DFT results

1. In2Sc2YN5 (Cm): rMS-RPBEl mean electron mass 0.46 m_e
2. AlB2As3 (I-4m2): DFT-r2SCAN (remark: without LO-TO splitting) top optical phonon 656 cm-1
3. AgPt5 (P4/mmm): DFT-PBEsol density of states within about 0.2 eV of the Fermi level 1.422 states/eV per atom
4. Hg3S2Se (Cmc21): r²SCAN0 computed smallest direct gap 0.981 eV
5. C40 VSi2 (P6222), biaxial ε_∥ = +2%, (11-20) plane: DFT (LDA) density of states within about 0.2 eV of the Fermi level 0.614 states/eV per atom, energy relative to the unstrained cell 14.38 meV/atom, mean in-plane stress, positive in tension 8.973 GPa
6. ScCsS2 (P63/mmc), -4.5% uniaxial strain parallel to [1-100]: DFT-r2SCAN volume 25 Å³/atom
7. Ba2GeO4 (Ama2): SevenNet-l3i5 (machine-learned potential) volume 19 Å³/atom
8. K2Cd2OSe2 (C2/m), -3% biaxial strain in the (010) plane: DFT-r2SCAN volume 24 Å³/atom
9. Mg2NaCsAs2 (P4mm): DFT-r2SCAN (remark: doubtful) static permittivity 12
10. BiLi2CsBr6 (R-3), biaxial ε_∥ = +0.5%, (10-10) plane: DFT-HSE06 computed band gap 4.2 eV
11. Bi2O2S (Pnnm): DFT-PBEsol lattice constant a 3.824 Å, lattice constant b 11.90 Å, lattice constant c 3.819 Å, density 9.208 g/cm³, mean distance to the nearest neighbour 2.446 Å; vs experimental value: a = 3.874 Å (X-ray diffraction, on the paper's own axes)
12. RhAgCaH6 (F-43m), +1.5% strain along the [001] axis, no transverse cell relaxation: DFT-r2SCAN (remark: without LO-TO splitting) top optical phonon 1952 cm-1
13. fluorite-type PtSn2 (Fm-3m), +2.4% biaxial strain in the (110) plane: optB88-vdW volume 25 Å³/atom; vs experimental value: unstrained PtSn2 (Fm-3m): volume = 22.25 Å³/atom (diffraction)
14. Cu2Li3 (Fmmm): BEEF-vdW volume 15 Å³/atom
15. TiV2N (P4/nmm): DFT-r2SCAN energy of formation -1.0 eV/atom
16. Pb2PtRhTi2 (P-6m2), using the Ti2RhPtAl2 cell parameters: DFT-HSE06 density of states within about 0.2 eV of the Fermi level 0.452 states/eV per atom